In3AlAs4 [R-3m] was studied in HSE06 hybrid DFT, where its DOS within ~0.4 eV of EF equals 0.400 states/eV per atom.
Tin substituting for antimony (Sn_Sb) (site 2 of 4) in In2Al3PSb4 [Imm2] (1 out of 20) was studied in optB88-vdW (remark: doubtful), where its net μ_spin per cell equals 0.026 Bohr magnetons and its largest atomic spin magnetic moment equals 0.004 Bohr magnetons.
A neutral gallium-site vacancy (V_Ga) (14-fold site) in ScCoGa3 [Pm-3m] (30-atom simulation cell) was studied in DFT (PBEsol), where its DOS within ~0.4 eV of EF equals 0.519 states/eV per atom.
Within SevenNet-l3i5 (machine-learned potential), a neutral Cu vacancy (site 1 of 3) in Rh3Cu5 [R-3m] (32-atom cell, Cu-rich) is found to have a defect formation energy of 1.2 eV.
Experimentally, NaBiW2O8 (alloy, I41/a) has a band gap of 3.47 eV (optical absorption). Within HSE06 hybrid DFT, NaBiW2O8 [C2/m] is found to have a theoretical band-gap energy of 4.2 eV.
A 2D form of CuC2NH2Br [P-1] (2L) was studied in HISS, where its ionisation energy equals 5.8 eV.
Within r2SCAN meta-GGA, CrIr3 [P63/mmc] is found to have an average volume per atom of 14 A^3/atom.
Within r2SCAN meta-GGA, Na2Cu2CrTe4 (010) [C2/m] (7.9 Å thick) is found to have a surface energy of 0.4 J m-2.
Arsenic substituting for phosphorus (As_P) in CaCu2P2 [I4/mmm] (1 out of 18) was studied in HSE06 hybrid DFT, where its ΔE_sub equals 0.2 eV.
Within r²SCAN+D3(BJ), FeB-type ZrGe (110) (3.4 Å thick) is found to have a surface energy of 1.8 J m-2.
A film with its surfaces parallel to the (001) planes of Ni4S (film thickness ~10 Å) was studied in rMS-RPBEl, where its WF equals 4.2 eV.
Measurements on V (Im-3m) find a work function of 4.12 eV (thermionic). V (001) [Fd-3m] (4.6 Å thick) was studied in vdW-DF, where its WF equals 3.1 eV.
Ga2GeTe [I-42d] was studied in r²SCAN+rVV10, where its directionally averaged hole effective mass (harmonic mean) equals 0.090 m_0.
Within AM05, Sc2TiRu3Si3 [Cm] is found to have a DOS within ~0.4 eV of EF of 0.445 states/eV per atom.
CrRu3 (001) [Pmmn] (4.6 Å thick) was studied in PBEsol+DMFT, where its max. long-lived d moment (PM state) equals 0.608 Bohr magnetons, its largest instantaneous d-electron local moment equals 2.192 Bohr magnetons and its mass enhancement factor equals 1.360.
Within r²SCAN+SOC, C substituting for N (site 2 of 2) in BaCaN4 [C2] (1 in 16) is found to have a DOS within ~0.4 eV of EF of 0.440 states/eV per atom.
Within MS-PBEl, neutral hydrogen at an interstitial site (H_i) in NiB [C2/c] (32-atom simulation cell) is found to have a DOS within ~0.4 eV of EF of 0.434 states/eV per atom.
Neutral antisite rhodium on the magnesium sublattice (Rh_Mg) in Mg2RhAu [Fm-3m] (32 atoms per supercell, pure elements as reference) was studied in HSE06 hybrid DFT (remark: doubtful: it includes the strain energy of another functional's geometry), where its defect formation energy equals 1.8 eV.
Co2Pt2Ni3 (11-20) [R-3m] (3.9 Å thick) was studied in r2SCAN meta-GGA (remark: doubtful), where its magnetization M equals 1.1 Bohr magnetons per atom.
Measurements on GaP (F-43m) find a volume of 20.24 Å³/atom (diffraction). Within HSE06 hybrid DFT, GaP [P42/mnm] is found to have an average volume per atom of 21 A^3/atom.
Within r²SCAN+D3(BJ), Sn2S3Te [P3m1] is found to have a lattice parameter along the a axis of 3.753 Å and a cell length c of 24.86 Å.
Within SevenNet-l3i5 (machine-learned potential), Ag2Ga2S3O [C2] is found to have an E_f of -0.6 eV per atom.
Bi substituting for Se in MgHgZn2Se4 [I-42m] (1 in 16) was studied in HSE06 hybrid DFT (remark: doubtful), where its net μ_spin per cell equals 0.000 Bohr magnetons and its largest atomic spin magnetic moment equals 0.000 Bohr magnetons.
Within mTASK, RuRh2Pd (110) [P4/mmm] (5.7 Å thick) (remark: doubtful) is found to have a DOS within ~0.2 eV of EF of 1.115 states/eV per atom.
Within PET-OMat-S+D3(BJ) (machine-learned potential), Zn2Si2Bi3P [P1] is found to have an average volume per atom of 27 A^3/atom.
Within vdW-DF-C09, a film with its surfaces parallel to the (001) planes of Fe2Ir5Ni2 (~11 Å thick, indexed on the ordered crystal's axes, outermost Fe replaced by Ru) is found to have a WF of 5.2 eV.
FeNiCu2 (110) [P4mm] (5.3 Å thick) was studied in PBEsol+DMFT, where its max. long-lived d moment (PM state) equals 2.742 Bohr magnetons and its largest instantaneous d-electron local moment equals 2.869 Bohr magnetons.
Within PET-OMat-S (machine-learned potential), Sr2PdAuZn2 [Pmc21] is found to have an E_f of -0.6 eV per atom.
Within r²SCAN+D3(BJ)-ATM, the (100) surface of AgAlO2 [Pna21] (8.0 Å film) is found to have a surface energy of 1.4 J m-2.
Sb substituting for Zn (site 4 of 5) in MgHg2Zn5S8 [P3m1] (1 in 15) was studied in r2SCAN meta-GGA, where its net μ_spin per cell equals 1 Bohr magnetons and its largest atomic spin magnetic moment equals 0.327 Bohr magnetons.
Within PET-OMat-S+D3(BJ) (machine-learned potential), a neutral strontium-site vacancy (V_Sr) in SrBiAsO5 [P-1] (32 atoms per supercell, pure elements as reference) is found to have a defect formation energy of 10.4 eV.
Sb substituting for Mn in MnCo2Sn [Fm-3m] (1 in 8) was studied in DFT-LDA, where its DOS within ~0.4 eV of EF equals 0.461 states/eV per atom, its spin polarization near the Fermi level equals 27.39 %, its net μ_spin per cell equals 38.26 Bohr magnetons and its largest atomic spin magnetic moment equals 3.504 Bohr magnetons.